Computed values

Compound; Symmetry; System; Theory; Remark; Result; measured
NaCl-type LiBr; -; -; SCAN; -; a-axis lattice constant 5.465 Å; a = 5.49 Å (298 K)
Li₂ZnGe; F-43m, #216; on the r2SCAN structure; HSE06; -; computed energy band gap 0.36 eV; -
lacunar spinel GaNb₄S₈; -; -; optB88-vdW; -; computed energy band gap 0.00 eV; band gap = 0.13 eV (cubic lacunar spinel, single crystal, 300 K, infrared reflectivity)
Fe2(SeO3)3; P63/m; -; r2SCAN+D3; D3 may have made this false; "a-axis lattice constant 7.843 Å; lattice constant c 7.332 Å"; a = 7.872, c = 7.326 Å (single crystal, single-crystal X-ray diffraction)
AlTi4N3; P63/mmc; -; r2SCANh; -; average volume per atom 11.2 Å³ per atom; volume = 11.33 Å³/atom (diffraction)
Ca₂AlTaO₆; P2₁/c, #14; -; r2SCANh; -; computed energy band gap 5.67 eV; -
3C-SiC; F-43m, #216; -; RPBE; -; average volume per atom 10.7 Å³ per atom; volume = 10.35 Å³/atom (diffraction)
EuMg₂Sb₂; P-3m1, #164; -; r2SCAN0; -; heat of formation -1.02 eV atom⁻¹; -